First-principles data

BaPd2Pt2Ag in Imm2; DFT-PBEsol; electronic DOS in a window of about ±0.2 eV centered on the Fermi energy: 0.581 states/eV per atom; GH: 29.53 GPa; aggregate Young's modulus Y (VRH): 82.15 GPa; Poisson's ratio νH in the Hill approximation: 0.391; polycrystalline longitudinal elastic wave velocity vl: 3.623 km s⁻¹; transverse elastic wave velocity in the polycrystal: 1.534 km s⁻¹
Al5MoTi2 in Pmmm; DFT (LDA); electronic DOS in a window of about ±0.2 eV centered on the Fermi energy: 0.611 states/eV per atom
GeIr in P213; DFT (r2SCAN); electronic DOS in a window of about ±0.2 eV centered on the Fermi energy: 0.156 states/eV per atom
AlCu2Ni in P4/mmm; DFT (r2SCAN); electronic DOS in a window of about ±0.2 eV centered on the Fermi energy: 0.444 states/eV per atom; average Fermi velocity: 5.724 10⁵ m/s; GH: 64.84 GPa; aggregate Young's modulus Y (VRH): 172.3 GPa; elastic modulus C11: 205.1 GPa; elastic modulus C12: 163.3 GPa
MgAgZn in I4mm; hybrid DFT (HSE06) (remark: doubtful: the k-mesh, or the interpolation on it, may be too coarse); electronic DOS in a window of about ±0.2 eV centered on the Fermi energy: 0.232 states/eV per atom; average Fermi velocity: 12.18 10⁵ m/s
Mg4LaY in F-43m; rSCAN; electronic DOS in a window of about ±0.2 eV centered on the Fermi energy: 0.938 states/eV per atom
HgPSb in Cm, +0.8% uniaxial strain along [010]; r2SCAN+D3(BJ); electronic DOS in a window of about ±0.2 eV centered on the Fermi energy: 0.094 states/eV per atom; elastic strain energy: 0.339 meV atom⁻¹; σ_uniaxial (tensile > 0): 0.415 GPa
MoPt2-type Pt2W, +1% biaxial strain in the (001) plane; OFR2; electronic DOS in a window of about ±0.2 eV centered on the Fermi energy: 0.563 states/eV per atom; average Fermi velocity: 5.545 10⁵ m/s; elastic strain energy: 5.683 meV atom⁻¹; mean in-plane stress σ∥ (positive = tensile): 5.984 GPa
HgMgMo2N4 in P-3m1; DFT (r2SCAN); electronic DOS in a window of about ±0.2 eV centered on the Fermi energy: 0.362 states/eV per atom
AsMoP in Cmc21, -2.25% biaxial strain in the (001) plane; hybrid DFT (HSE06); electronic DOS in a window of about ±0.2 eV centered on the Fermi energy: 0.098 states/eV per atom; elastic strain energy: 18.91 meV atom⁻¹; mean in-plane stress σ∥ (positive = tensile): -8.960 GPa
LaPdPb2Si in I4mm, on the lattice of LaPdGe2Si; DFT (LDA); electronic DOS in a window of about ±0.2 eV centered on the Fermi energy: 0.244 states/eV per atom
CuFeSb in P4/nmm; optB86b-vdW; electronic DOS in a window of about ±0.2 eV centered on the Fermi energy: 0.463 states/eV per atom; spin polarization near EF: -10.02 %; largest local spin magnetic moment μ_spin: 2.384 μ_B; vs measured: ordered moment = 1.5 μB (for Fe, neutron powder diffraction)
AlBaMgSn2 in I-4m2, +0.75% shear strain between [001] and [100]; LDA (VWN); electronic DOS in a window of about ±0.2 eV centered on the Fermi energy: 0.411 states/eV per atom
IrRh2Ga3 in P4/mmm; rSCAN; electronic DOS in a window of about ±0.2 eV centered on the Fermi energy: 0.367 states/eV per atom
CdF6LiRb in P312; hybrid DFT (HSE06) (remark: doubtful: a missing or small moment may come from starting with too little spin, or none); electronic DOS in a window of about ±0.2 eV centered on the Fermi energy: 0.849 states/eV per atom
cubic BaFeO3 in Pm-3m, at 6 GPa; hybrid DFT (HSE06); electronic DOS in a window of about ±0.2 eV centered on the Fermi energy: 0.086 states/eV per atom; spin polarization near EF: 100 %; largest local spin magnetic moment μ_spin: 3.671 μ_B
TiPt2Se5Te in Cm, at 3 GPa; rVV10; electronic DOS in a window of about ±0.2 eV centered on the Fermi energy: 0.224 states/eV per atom
Pt2SSe5Ta in P3m1, +1.6% biaxial strain in the (0001) plane, other dimensions held; DFT (LDA); electronic DOS in a window of about ±0.2 eV centered on the Fermi energy: 0.285 states/eV per atom
In3Zr in I4/mmm, +2.4% biaxial strain in the (001) plane; HSEsol; electronic DOS in a window of about ±0.2 eV centered on the Fermi energy: 0.333 states/eV per atom; average Fermi velocity: 7.039 10⁵ m/s; elastic strain energy: 15.21 meV atom⁻¹; mean in-plane stress σ∥ (positive = tensile): 4.586 GPa
LuAuGe in P63mc, +2% uniaxial strain along [1-100], other dimensions held; N12; electronic DOS in a window of about ±0.2 eV centered on the Fermi energy: 0.178 states/eV per atom
TiRuNiAl in F-43m, on the lattice of TiRuRhAl; hybrid DFT (HSE06); electronic DOS in a window of about ±0.2 eV centered on the Fermi energy: 0.220 states/eV per atom; spin polarization near EF: 100 %; largest local spin magnetic moment μ_spin: 0.839 μ_B
BaCo2N2Pd2Sr3 in Fmmm; DFT (r2SCAN); electronic DOS in a window of about ±0.2 eV centered on the Fermi energy: 0.401 states/eV per atom
Rh3TiY2 in P4/mmm; DFT (r2SCAN); electronic DOS in a window of about ±0.2 eV centered on the Fermi energy: 0.600 states/eV per atom; free-carrier plasma energy averaged over all directions: 3.880 eV; ωp (basal plane): 3.675 eV; unscreened plasma frequency along c: 4.261 eV; directionally averaged resistivity–mean free path product: 13.84 10⁻¹⁶ Ω m²; basal-plane ρλ: 15.09 10⁻¹⁶ Ω m²
AuPd2V in P4/mmm, on the lattice of VPd2Cu; DFT (r2SCAN); electronic DOS in a window of about ±0.2 eV centered on the Fermi energy: 0.796 states/eV per atom; average Fermi velocity: 3.926 10⁵ m/s